Calculated properties

| compound | space group | system | theory | remark | result | observed |
|---|---|---|---|---|---|---|
| ordered ZnTe$_{0.25}$Se$_{0.75}$ | P$\bar{4}$3m, No. 215 | - | DFT-PBEsol | doubtful | ⟨ε$_∞$⟩ 8.151; static refractive index n(0) averaged over directions 2.855 | - |
| cubic STO | - | - | DFT-PBE | - | mean atomic volume 12 Å³ per atom | volume 11.91 Å³/atom (diffraction) |
| C3 N3 Ta5 Ti1 | Imm2, No. 44 | - | DFT-PBE | - | electronic density of states near the Fermi level (within about 0.4 eV) 0.438 states/eV per atom | - |
| ordered InSb$_{0.2}$As$_{0.8}$ | I$\bar{4}$m2, No. 119 | - | vdW-DF | without LO-TO splitting | top zone-centre optical mode 200 1/cm | - |
| ordered In$_{0.75}$Ga$_{0.25}$Te$_{0.5}$S$_{0.5}$ | P3m1, No. 156 | ε$_{biax}$ = +1.5% in the (0001) plane, all other strains zero | PBE+D3(BJ) | - | average electron effective mass 0.11 m₀ | - |
| cesium manganese chloride | R$\bar{3}$m, No. 166 | uniaxial ε_[1$\bar{1}$00] = +3%, ε$_⊥$ = 0 | DFT-PBE | not the ground state | calculated energy gap 1.5 eV | - |
| Br6 Ge1 K2 | Fm$\bar{3}$m, No. 225 | - | DFT-r2SCAN | - | average electron effective mass 0.33 m₀ | - |
| TaNi2 | I4/mmm | - | DFT-r2SCAN | - | electronic density of states near the Fermi level (within about 0.2 eV) 0.394 states/eV per atom; ⟨v$_F$⟩ 4.526 10⁵ m/s | - |
| PdAgCuIn intermetallic | P3m1, No. 156 | - | DFT-r2SCAN | - | electronic density of states near the Fermi level (within about 0.2 eV) 0.320 states/eV per atom; ⟨v$_F$⟩ 8.837 10⁵ m/s | - |
| As1 Ge1 Hg1 N1 | P3m1, No. 156 | - | DFT-PBE | - | softest optical mode frequency at q = 0 (negative if unstable) 45.99 1/cm | - |
| ThGa$_{12}$ intermetallic | Fm$\bar{3}$m, No. 225 | - | DFT-PBEsol | - | electronic density of states near the Fermi level (within about 0.4 eV) 0.386 states/eV per atom; polycrystalline shear modulus in the Voigt-Reuss-Hill approximation 22.13 GPa; polycrystalline Young's modulus (Hill) 59.44 GPa; elastic modulus C$_{11}$ 74.34 GPa; elastic modulus C$_{12}$ 57.64 GPa; elastic modulus C$_{44}$ 41.47 GPa | - |
| simple cubic bismuth | - | - | PET-OMat-S (machine-learned potential) | - | E − E(R$\bar{3}$m) 53.10 meV atom⁻¹ | - |
| Sb2S3 | C2/m | - | GW (G0W0@PBE) | - | calculated direct band gap 1.267 eV | Sb2S3 (Pnma): smallest direct gap 1.72 eV (single crystal, direct, optical absorption) |
| Co$_2$TlF$_6$ (cobalt thallium fluoride) | P1, No. 1 | - | DFT-r2SCAN | - | magnetic moment 0.0 μB/atom | - |
| ordered W$_{0.5}$Mo$_{0.5}$N | P6$_3$/mmc, No. 194 | - | LAK | - | electronic density of states near the Fermi level (within about 0.2 eV) 0.322 states/eV per atom | - |
| BaSnO2 | P4mm | - | DFT (LDA) | - | calculated direct band gap 1.162 eV | - |
| 3R-silver aluminate | - | - | DFT (LDA) | - | incompressibility 188 GPa | - |
| Ge1 Nb3 O8 | P4/mmm, No. 123 | - | vdW-DF-C09 | doubtful: it includes the strain energy of another functional's geometry | heat of formation -2.4 eV per atom | - |
| alpha-quartz germania | - | - | DFT-PBE | without LO-TO splitting | top zone-centre optical mode 857 1/cm | highest zone-centre phonon 960 cm⁻¹ (Raman) |
| WRuO$_4$ (tungsten ruthenium oxide) | Cmmm, No. 65 | -2.25% (100) biaxial strain | DFT-PBE | - | mean atomic volume 11 Å³ per atom | - |
| O6 Si2 Zr1 | C222, No. 21 | -1.5% (100) biaxial strain | DFT-PBEsol | - | mean atomic volume 17 Å³ per atom | - |
| GeSnSTe | P4/mmm | at 8 GPa | AM05 | doubtful: so small a gap may close between the k-points | calculated energy gap 0.0 eV | - |
| VZrTi$_2$N$_4$ (vanadium zirconium titanium nitride) | C2/m, No. 12 | - | r²SCAN+D3(BJ) | - | electronic density of states near the Fermi level (within about 0.2 eV) 0.341 states/eV per atom; spin polarization around the Fermi energy -17.71 %; maximum local spin moment 1.618 μ_B | - |
| Ti$_4$NbN$_5$ (titanium niobium nitride) | R$\bar{3}$m, No. 166 | - | DFT-PBE | doubtful: it includes the strain energy of another functional's geometry | heat of formation -1.6 eV per atom | - |
| Zr$_3$NbTi$_4$Si$_8$ (zirconium niobium titanium silicide) | Pmm2, No. 25 | - | DFT-PBEsol | - | electronic density of states near the Fermi level (within about 0.4 eV) 0.579 states/eV per atom | - |
| NaSr2Ta3O10 | P4/mmm | - | SevenNet-l3i5+D3(BJ) (machine-learned potential) | - | mean atomic volume 15 Å³ per atom | - |
| ordered PdPtGe$_{0.5}$Si$_{1.5}$ | Pm, No. 6 | - | PET-OMat-S (machine-learned potential) | - | incompressibility 149 GPa | - |
| orthorhombic tridymite (silica) | C222$_1$, No. 20 | +1.5% [010] uniaxial strain | DFT-PBEsol | - | calculated direct band gap 5.589 eV | unstrained SiO2 (P42/mnm): optical gap 8.75 eV (single crystal, 290 K, optical absorption threshold) |
| Pb$_2$BiNbO$_6$ (lead bismuth niobium oxide) | P4/mmm, No. 123 | - | DFT-PBE | - | mean atomic volume 16 Å³ per atom | - |
| Ta$_3$VO$_{10}$ (tantalum vanadium oxide) | Amm2, No. 38 | +0.8% (001) biaxial strain | DFT-r2SCAN | - | strain energy per atom 1.181 meV atom⁻¹; average in-plane normal stress (+ tensile, − compressive) 1.449 GPa | - |
| scandium aluminate | C2/m, No. 12 | -1.5% [100] uniaxial strain | DFT-PBEsol | - | strain energy per atom 1.587 meV atom⁻¹; uniaxial stress (tension positive) -2.738 GPa | - |
| HfTa3Si4 | Pmma | at 3 GPa | DFT (LDA) | - | calculated energy gap 0.0 eV | - |